{"compound": "LiCoInF6", "space_group": "P321", "method": "PBE+U", "net spin moment [μ_B/atom]": 0.33}
{"compound": "ZrOS", "space_group": "P213", "method": "DFT (PBEsol)", "volume [A^3/atom]": 15.3, "experiment": "volume 15.40 Å³/atom (diffraction)"}
{"compound": "In₃N₆Sc₂Y", "space_group": "P3m1, no. 156", "method": "DFT (PBEsol)", "harmonic average of the effective mass of holes over crystal directions [m_0]": 0.408}
{"compound": "Al₃As₂P", "space_group": "Imm2, no. 44", "method": "GFN1-xTB (tight binding)", "volume [A^3/atom]": 21.5}
{"compound": "Co₂FeP₂W", "space_group": "Pmc2₁, no. 26", "method": "MACE-MPA-0 (machine-learned potential)", "polycrystalline shear modulus in the Voigt-Reuss-Hill approximation [GPa]": 98.78, "polycrystalline Young's modulus (Hill) [GPa]": 256.9}
{"compound": "In2SeS", "system": "sheet", "method": "HSE06@PBE", "calculated band gap E_g [eV]": 2.61}
{"compound": "Sb₇Sn", "space_group": "R3m, no. 160", "method": "PBE+D3(BJ)", "calculated band gap E_g [eV]": 0.00}
{"compound": "Co₂PdRuSi₈", "space_group": "Pmmm, no. 47", "system": "at 4 GPa", "method": "r2SCAN meta-GGA", "density of states N(E) averaged over approximately E_F ± 0.4 eV [states/eV per atom]": 0.271}
{"compound": "Ni₂PdPt", "space_group": "P4mm, no. 99", "method": "EAM (force field)", "frequency of the lowest Γ-point optical mode (negative values denote imaginary frequencies) [cm^-1]": 96.21}
{"compound": "Cd₄Te₅Zn", "space_group": "Imm2, no. 44", "system": "-3% biaxial strain in the (001) plane", "method": "Stillinger-Weber (force field)", "ΔE vs. the undeformed cell [meV/atom]": 12.60, "mean biaxial stress (tension positive) [GPa]": -2.099}
{"compound": "GeSeSnTe", "space_group": "R3m, no. 160", "system": "+3% uniaxial strain along [0001]", "method": "r2SCAN meta-GGA", "volume [A^3/atom]": 28.8}
{"compound": "Hf3ZrSe8", "space_group": "P2/m", "method": "DFT-LDA", "remark": "doubtful: it includes the strain energy of another functional's geometry", "total energy with respect to the C2/m-ordered phase [meV/atom]": 0.108}
{"compound": "bismuth trisulfide", "space_group": "Pnma, no. 62", "system": "-2% uniaxial strain along [010]", "method": "PBE+D3(BJ)", "calculated lowest direct bandgap [eV]": 1.317, "experiment": "Bi2S3 (Pnma): smallest direct gap 1.7 eV (electrodeposited film)"}
{"compound": "GeP₂Pb", "space_group": "R3m, no. 160", "method": "PBE+D3(BJ)", "remark": "without LO-TO splitting", "top zone-centre optical mode [cm^-1]": 412}
{"compound": "Ag₃Sn₄", "space_group": "Amm2, no. 38", "system": "on the lattice of Ag3In4", "method": "MS2", "density of states N(E) averaged over approximately E_F ± 0.2 eV [states/eV per atom]": 0.427}
{"compound": "CTaV", "space_group": "P-3m1, no. 164", "method": "r2SCAN meta-GGA", "formation enthalpy [eV atom⁻¹]": -0.60}